Formula & Symmetry & System & experiment & Theory & Result \\
\hline
Hf2ZrS3Se3 & P31m & - & - & HSE06+D3 & calculated minimum direct band gap 2.284 eV; hole effective mass (harmonic mean over directions) 0.315 m_0 \\
Y2SnTe4 (001) & C2/m & 20.3 Å thick & - & hybrid DFT (HSE06) & calculated minimum direct band gap 1.210 eV \\
NaAcPo2 (10-10) & R-3m & 8.3 Å thick & - & hybrid DFT (HSE06) & calculated minimum direct band gap 1.690 eV \\
InAl2P3 (010) & Cc & 5.9 Å thick & - & DFT (PBEsol) & calculated minimum direct band gap 0.654 eV \\
K2NaNbSe4 (100) & I-42m & 12.0 Å thick & - & DFT-LDA & calculated minimum direct band gap 1.556 eV \\
AsSe2 & C2 & isolated sheet, 1L & - & HSE03 & calculated minimum direct band gap 2.616 eV \\
beta-barium fluorozirconate (110) & - & 12.6 Å thick & - & DFT (r2SCAN) & calculated minimum direct band gap 6.936 eV \\
KH2N & P21212 & (010) surface, 10.5 Å film & - & DFT (r2SCAN) & calculated minimum direct band gap 2.432 eV \\
Rh2S3 & Pbcn & (010) surface, 6.0 Å film & bulk Rh2S3 (Pbcn): band gap 0.8 eV (300 K, thermal activation) & hybrid DFT (HSE06) & calculated minimum direct band gap 0.503 eV \\
germanium(IV) oxide (100) & Pnma & 9.7 Å thick & bulk GeO2 (rutile, P42/mnm): band gap 4.6 eV & revTPSS & calculated minimum direct band gap 3.098 eV \\
CsScS2 (11-20) & P63/mmc & 3.8 Å thick & - & DFT (r2SCAN) & calculated minimum direct band gap 3.147 eV \\
MgBrAt & C2/m & isolated sheet, layer count 2 & - & optPBE-vdW & calculated minimum direct band gap 2.828 eV \\
InP & - & (100) film, about 14 Å thick, with As for the outermost P & - & hybrid DFT (HSE06) & calculated minimum direct band gap 1.585 eV \\
TiSnPtS6 & R3 & - & - & rVV10 & calculated minimum direct band gap 0.811 eV \\
actinium oxychloride & P4/nmm & - & - & SCAN & calculated minimum direct band gap 4.958 eV \\
KIBr2 & R-3m & - & - & hybrid DFT (HSE06) & calculated minimum direct band gap 3.119 eV; hole effective mass (harmonic mean over directions) 2.061 m_0 \\